Compound; Space group; Case; Functional; Remark; Result; observed
In3PAs2; P3m1; [0001] axis strained uniaxially by -2%; HSE; doubtful: the step to a band edge, which was taken from another method's bands, may not hold here; computed E_gap 0.19 eV; unstrained In3PAs2 (alloy, F-43m): band gap 0.7 eV (0 K, transmission edge and photoluminescence)
AuReO4; I41/a; -; LDA; doubtful: it includes the strain energy of another functional's geometry; enthalpy of formation -1.17 eV atom⁻¹; -
KPrH2; P-3m1; at 1.5 GPa; GGA-PBEsol; -; "density of states within about 0.2 eV of the Fermi energy 1.897 states/eV per atom; mean Fermi speed 0.972 10⁵ m/s; spin polarization around the Fermi energy 74.03 %; highest spin magnetic moment among all atomic sites 2.048 Bohr magnetons"; -
BeZnO2; P3m1; biaxially strained by +1.5% in the (0001) plane; PBE0@PBE; -; computed minimum vertical band gap 4.748 eV; -
NiCu; P-6m2; -; PET-OMat-S (machine-learned potential); -; energy relative to the CuPt-type phase 16.15 meV atom⁻¹; -
HfVO4; I-4m2; -; PET-OMat-S (machine-learned potential); -; structural energy difference relative to the P21/c form 13.42 meV atom⁻¹; -
BeGeF4; Pnma; -; rev-vdW-DF2; -; enthalpy of formation -2.75 eV atom⁻¹; -
BaAl2ZrO6; R32; -; GGA-PBEsol; -; hole effective mass (harmonic mean over directions) 1.026 mₑ; -